The (001) face of pyrite-type RuTe2 (9.7 Å thick film) was studied in PBE0@PBE, where its calculated band gap equals 1.73 eV. Experiment gives bulk RuTe2 (Pa-3) a band gap of 0.39 eV (single crystal, optical absorption).
Within LDA, a sheet of NbSSe (space group P63mc) (3 layers) is found to have a calculated band gap of 0.00 eV.